Computed values

We ran r²SCAN on Br1 Cd1 Cl1 F1 K1 [P1, #1] and found that its formation enthalpy is -1.98 eV per atom.

When Cs2 F4 Mn1 [I4/mmm, #139] is calculated with r2SCAN+rVV10, the formation enthalpy is -3.04 eV per atom.

When Bi2 Cd1 K1 Mg1 Na1 [Pmm2, #25] is calculated with r²SCAN, the cell volume per atom is 31.6 A^3/atom.

We ran r2SCAN+D3(BJ) on Al1 Ge1 P1 S1 [P3m1, #156] and found that its theoretical lowest direct bandgap is 2.170 eV.

We ran GGA-PBEsol on Ge1 S1 Se1 Sn1 [P2/m, #10] and found that its cell volume per atom is 22.5 A^3/atom.

When ordered Cd0.25Zn0.75O [P-4m2, #115] (ε_biax = -2.25% in the (001) plane) is calculated with r²SCAN, the R at 589 nm is 13.19 %, the n at 589 nm is 2.003, the extinction coefficient k at 589 nm is 0.460, the n at 193 nm is 1.909 and the extinction coefficient k at 193 nm is 0.498.

We ran GGA-PBEsol on Al2 Mg1 O4 [R3m, #160] (-1.2% uniaxial strain parallel to [11-20]) (remark: doubtful) and found that its hole effective mass (harmonic mean over directions) is 3.180 m₀.

We ran GGA-PBEsol on Co1 Pt2 Si3 Ti3 [P3m1, #156] (ε_biax = -1% in the (0001) plane) and found that its cell volume per atom is 15.9 A^3/atom.

We ran HSE on Hg1 Li2 S3 Se1 Si1 [Cc, #9] and found that its density ρ is 3.981 g/cc, its average distance from each atom to its closest neighbor is 2.271 Å, its cell parameter a is 10.71 Å, its lattice parameter b is 8.060 Å, its c-axis length is 8.075 Å and its conventional unit-cell parameter β is 90.76 degrees.

When Hf6NiGa2 [P-62m] (-0.5% uniaxial strain along [0001]) is calculated with GGA-PBEsol, the electronic density of states near the Fermi level (within about 0.2 eV) is 1.020 states/eV per atom and the uniaxial stress (tension positive) is -0.832 GPa.

When Al5 Co2 Ni1 [R-3m, #166] (at p = 1.5 GPa) is calculated with GGA-PBEsol, the electronic density of states near the Fermi level (within about 0.2 eV) is 0.827 states/eV per atom, the spin polarisation of the electronic states near the Fermi level is -48.06 % and the largest local spin magnetic moment μ_spin is 1.245 μ_B.

We ran r²SCAN on Hf4FeIr3 [I4/mmm] and found that its electronic density of states near the Fermi level (within about 0.2 eV) is 0.537 states/eV per atom, its spin polarisation of the electronic states near the Fermi level is 23.76 % and its largest local spin magnetic moment μ_spin is 2.039 μ_B.

We ran rev-vdW-DF2 on Sb4S2Se3Te [Pm] and found that its photon energy at which the absorption coefficient reaches 10 μm⁻¹ is 1.126 eV, its R at 589 nm is 62.05 %, its n at 589 nm is 5.920, its extinction coefficient k at 589 nm is 3.809 and its extinction coefficient k at 193 nm is 1.418.

We ran HSE12s on Rb1 Sc2 Se4 Tl1 [P-6m2, #187] and found that its theoretical band-gap energy is 1.92 eV.

We ran vdW-DF-cx on F6 Ga1 Tl1 [R-3, #148] and found that its formation enthalpy is -2.21 eV per atom.

When Ga1 H6 Ti1 [R-3m, #166] is calculated with HSE, the theoretical band-gap energy is 0.00 eV.

When Ge4 Pd1 Sc5 [P4/mmm, #123] is calculated with GGA-PBEsol, the theoretical band-gap energy is 0.00 eV.

When ordered Ga0.2Al0.8As [I-4m2, #119] (+1% uniaxial strain parallel to [110]) is calculated with r²SCAN (remark: doubtful), the CBM effective mass is 0.34 m₀.

We ran rMS-RPBEl on MoAs2 [Cmc21] and found that its cell volume per atom is 16.9 A^3/atom. Experiment gives MoAs2 (C2) a volume of 16.77 Å³/atom (diffraction).

When C1 Co1 Fe2 Y1 [P4/mmm, #123] is calculated with GGA-PBEsol, the formation enthalpy is -0.12 eV per atom.

We ran GGA-PBEsol on beta-AgGaO2 (ε_biax = -0.5% in the (100) plane) (remark: doubtful: the gap is so narrow that the bands may be inverted) and found that its CBM effective mass is 0.23 m₀.

We ran r2SCAN+rVV10 on Cl2 Cr1 F4 La1 [I4/mmm, #139] (ε_biax = +1% in the (001) plane) and found that its magnetization M is 0.38 Bohr magnetons per atom.

When Cd1 Hg2 Se1 Te2 [P3m1, #156] is calculated with GGA-PBEsol, the formation enthalpy is -0.27 eV per atom.

We ran rev-vdW-DF2 on Mo2ReS4Se2 [Cm] (+0.75% biaxial strain in the (001) plane) (remark: doubtful: the average over energy may be far from the value at the Fermi level itself, and can even change the other way) and found that its electronic density of states near the Fermi level (within about 0.2 eV) is 0.606 states/eV per atom.